DFT results

Crystal  Symmetry  Case  measured  Theory  Remark  Calculated E_g (direct) [eV]
AlN2Sc  P-4m2  ε_biax = +1.5% in the (100) plane  -  HSEsol  -  4.177
rocksalt yttrium nitride  -  -  smallest direct gap 1.45 eV (powder, optical absorption edge)  WC  doubtful: the gap is so narrow that the bands may be crossed or inverted  0.459
rocksalt strontium oxide  -  ε_biax = +0.5% in the (111) plane  unstrained SrO (NaCl structure, Fm-3m): smallest direct gap 5.79 eV (2 K, at X)  PBEsol+D3  -  3.228
potassium lutetium sulfide  R-3m  -  -  GGA-PBE  -  3.190